| Crystal | Symmetry | System | Method | Remark | Result | lab value |
|---|---|---|---|---|---|---|
| Ni2Se | Cmcm, #63 | - | vdW-DF2 | - | average volume per atom 18 Å3/atom | - |
| Ir3Si | I4/mcm, #140 | under biaxial strain of -3% in the (110) plane | DFT-r2SCAN | - | strain along the (110) plane normal 2.879 % | - |
| TiHf2S2Se4 | P-3m1, #164 | - | optPBE-vdW | - | calculated E_gap 0.0 eV | - |
| NiPS3 | C2/m, #12 | ε = +3% along [100], all other strain components zero | DFT (LDA) | - | highest spin moment of any atom 0.974 Bohr magnetons | unstrained NiPS3 (monoclinic layered honeycomb, C2/m): ordered moment = 1.05 μB (for Ni, quoted from earlier experiment) |
| PtPdFe4B4 | P4/m, #83 | ferromagnetic (001) planes stacked antiferromagnetically | DFT-PBEsol | - | lattice parameter along the a axis 5.550 angstrom; c-axis lattice parameter 3.071 angstrom; D_calc 9.973 g/cm^3; mean nearest-neighbour (NN) spacing 2.036 angstrom | - |
| SnHgAg2S2Te2 | C2, #5 | - | GW (G0W0 from r2SCAN) | - | calculated direct band gap 0.375 eV | - |
| AgYSe2 | C2/m, #12 | in the unit cell of YAgS2 | DFT-HSE06 | - | calculated E_gap 2.2 eV | - |
| CrB-type CoY | Cmcm, #63 | - | DFT-r2SCAN | - | E_form -0.1 eV/atom | - |
| PbGe3Si14C2 | Pm | +1% biaxial strain in the (100) plane | DFT-PBEsol | - | elastic strain energy 2.249 meV atom⁻¹; mean in-plane normal stress in the tension-positive convention 1.927 GPa | - |
| ZnBiSbO | P4/nmm, #129 | - | DFT-PBEsol | - | density of states within about 0.2 eV of the Fermi energy 0.207 states/eV per atom | - |
| TaMo2TiSi4 | Pmm2, #25 | under biaxial strain of -2.4% in the (100) plane | DFT-r2SCAN | doubtful | density of states within about 0.2 eV of the Fermi energy 0.437 states/eV per atom; elastic strain energy 16.98 meV atom⁻¹ | - |
| MoAs2 | Cmc21, #36 | pressure: 3 GPa | rMS-RPBEl | - | average volume per atom 17 Å3/atom | MoAs2 (C2) at ambient pressure: volume = 16.77 Å³/atom (diffraction) |
| C5H5ClIN | P21/m, #11 | ε = -2.25% along [001], all other strain components zero | r2SCAN+D3(BJ) | - | directionally averaged hole effective mass (harmonic mean) 3.116 m_0 | - |
| SnZrHf2S8 | P1, #1 | - | HSE06+D3(BJ) | doubtful: it includes the strain energy of another functional's geometry | ΔE vs. P2 order -0.444 meV atom⁻¹ | - |
| Sn3CoSc3Ge2 | P-62m, #189 | - | PET-OMat-S (machine-learned potential) | - | average volume per atom 20 Å3/atom | - |
| ZnV4C2As | P-6m2, #187 | - | DFT-r2SCAN | - | D_calc 6.455 g/cm^3; mean nearest-neighbour (NN) spacing 2.175 angstrom; lattice parameter along the a axis 3.012 angstrom; c-axis lattice parameter 12.05 angstrom; mean Zn-site bond distance (CN = 12) 2.874 angstrom | - |
| CaFeSn2 | Cmcm | - | DFT-PBEsol | - | average volume per atom 23 Å3/atom | - |
| C14H8S2 | P21/c, #14 | - | HSE12 | - | calculated E_gap 3.6 eV | optical gap = 3.25 eV (powder, absorption edge in diffuse reflectance) |
| SnClI | Pnma, #62 | uniaxial [010] strain of +1% | rev-vdW-DF2 | - | average volume per atom 31 Å3/atom | - |
| Ga4AlP5 | I-4m2 | - | DFT-PBEsol | - | average volume per atom 20 Å3/atom | - |
| PtRaCl6 | R-3m, #166 | under biaxial strain of -0.75% in the (0001) plane | MN12-SX | - | calculated E_gap 3.3 eV | - |
| CoFeBaP2 | I-4m2, #119 | - | BEEF-vdW | - | density of states within about 0.4 eV of the Fermi energy 0.559 states/eV per atom | - |
| Ag2MgGeS4 | I-42m | - | TASK | - | calculated E_gap 2.3 eV | - |
| FeMn6LuO12 | C2/m, #12 | - | PBE+U | - | E_form -2.1 eV/atom | - |